First-principles data

Formula	Symmetry	Case	measured	Theory	Remark	Result
Ag2B	#194	-	-	r2SCAN+SOC	-	volume 14.2 Å³ per atom
Cs3Bi3Te2SSe3	#8	-	-	optB88-vdW	-	formation energy -0.80 eV per atom
CdZn2S2Se	#21	-	-	Stillinger-Weber (force field)	doubtful: it relaxed to a cell whose proportions differ from the given one's by over 8%	volume 21.3 Å³ per atom
Cs3Nb2BiO9	#164	-	-	optB88-vdW	-	formation energy -2.29 eV per atom
BeAg2PbSe4	#82	in the BeAg2GeSe4 lattice	-	HISS+SOC	-	calculated smallest direct gap 1.281 eV
BaCu2P2	I4/mmm	-	-	PET-OMAD-S (machine-learned potential)	-	shear modulus (Hill average) 31.38 GPa; Young's modulus (Hill average) 81.37 GPa; elastic constant C11 138.7 GPa; elastic constant C12 30.51 GPa; elastic constant C13 57.75 GPa; elastic constant C33 64.24 GPa
monoclinic CaSi2O5	-	-	CaSi2O5 (P-1): formation enthalpy = -2483 kJ/mol (by high-temperature oxide melt calorimetry)	SevenNet-l3i5 (machine-learned potential)	-	formation energy -2.84 eV per atom
WAu5	#65	-	-	HSE	-	density of states within about 0.2 eV of the Fermi level 0.428 states/eV per atom; shear modulus (Hill average) 41.50 GPa; Young's modulus (Hill average) 115.5 GPa; Poisson's ratio (Hill average) 0.391; longitudinal speed of sound in a polycrystal 3.508 km/s; transverse speed of sound in a polycrystal 1.484 km/s